Simulation summary

Task: estimate the DD-r2SCANH with spin-orbit coupling result for CsCaBr₃ (space group Pnma, no. 62).
Answer: calculated band gap E_g 7.44 eV

Task: estimate the DFT (r2SCAN) result for PbFCl-type LaSF.
Answer: calculated band gap E_g 1.87 eV
In experiments on LaSF (P4/nmm), the band gap is 2.71 eV (powder, diffuse reflectance).

Q: What does DFT-PBEsol give for ScTa2AlC2 (space group P63/mmc)?
A: The calculated band gap E_g is 0.00 eV.

Task: estimate the hybrid DFT (HSE06) result for ZrIrBi (space group F4̄3m, no. 216).
Answer: calculated band gap E_g 0.91 eV

Task: estimate the hybrid DFT (HSE06) result for BaGaH5 (space group R32).
Answer: calculated band gap E_g 3.70 eV

Task: estimate the DFT (r2SCAN) result for K4AgGaS4 (space group I222).
Answer: calculated band gap E_g 2.63 eV

Q: What does hybrid DFT (HSE06) give for LuWSe2Br3 (space group P3)?
A: The calculated band gap E_g is 1.87 eV.

Q: What does GW (G0W0 from r2SCAN) give for GeSe (space group Cmc2₁, no. 36) (start: r²SCAN)?
A: The calculated band gap E_g is 1.00 eV.
Measurements on GeSe (Pnma) find a band gap of 1.08 eV (indirect).

Q: What does hybrid DFT (HSE06) give for Th₂N₂S (space group P3̄m1, no. 164)?
A: The calculated band gap E_g is 2.40 eV.

Task: estimate the r2SCAN+rVV10 result for NaCa₃Pd₄N₄ (space group P4/mmm, no. 123).
Answer: calculated band gap E_g 0.00 eV

Task: estimate the hybrid DFT (HSE06) result for CaSnTeO₆ (space group P312, no. 149).
Answer: calculated band gap E_g 4.70 eV

Task: estimate the r2SCAN+rVV10 result for RbSnAs (space group P6₃mc, no. 186).
Answer: calculated band gap E_g 0.70 eV

Q: What does hybrid DFT (HSE06) give for matlockite-type SrIF?
A: The calculated band gap E_g is 5.47 eV.

Q: What does DFT (r2SCAN) give for Nd₂UO₆ (space group P3̄m1, no. 164) (remark: 4f levels left out)?
A: The calculated band gap E_g is 1.96 eV.

Q: What does hybrid DFT (HSE06) give for RbBiS₂ (space group R3̄m, no. 166)?
A: The calculated band gap E_g is 2.02 eV.
In the lab, it shows a band gap of 1.36 eV (300 K, thermal gap).

Q: What does hybrid DFT (HSE06) give for LiCdScO3 (space group Imm2)?
A: The calculated band gap E_g is 3.86 eV.

Task: estimate the hybrid DFT (HSE06) result for Sr4SbBr5 (space group Immm).
Answer: calculated band gap E_g 2.07 eV

Q: What does hybrid DFT (HSE06) give for TlI₃ (space group C2/m, no. 12)?
A: The calculated band gap E_g is 1.57 eV.

Task: estimate the DFT (r2SCAN) result for NbP₃O₁₀ (space group P2₁, no. 4).
Answer: calculated band gap E_g 3.81 eV

Q: What does hybrid DFT (HSE06) give for LaTiO₃F (space group Pnma, no. 62)?
A: The calculated band gap E_g is 5.43 eV.

Task: estimate the hybrid DFT (HSE06) result for CrVO4-type InPO₄.
Answer: calculated band gap E_g 4.32 eV
In experiments on it, the band gap is 4.5 eV (orthorhombic).

Task: estimate the DFT (r2SCAN) result for NbPt2Sn2 (space group R3m).
Answer: calculated band gap E_g 0.00 eV

Task: estimate the hybrid DFT (HSE06) result for Ba₂SeCl₂ (space group P4̄m2, no. 115).
Answer: calculated band gap E_g 2.49 eV

Task: estimate the hybrid DFT (HSE06) result for scheelite SrWO₄ (space group I4₁/a, no. 88).
Answer: calculated band gap E_g 6.18 eV